DFT results

Experiment gives Ba2ScSbO6 (Fm-3m) a band gap of 4.2 eV (powder, diffuse reflectance). When Ba2ScSbO6 (Fm-3m) is calculated with HSE, the computed least direct gap is 5.49 eV.
When the (131) surface of HoNiSi2 (Cmcm) (no spin) is calculated with r²SCAN, the work function is 4.1 eV.
We ran DD-r2SCANH on TiMg4N4 (P-1) and found that its computed band gap is 3.4 eV.
We ran r2SCAN+U on NiGa2O4 (nickel gallate) (Imma) and found that its formation energy is -1.9 eV/atom.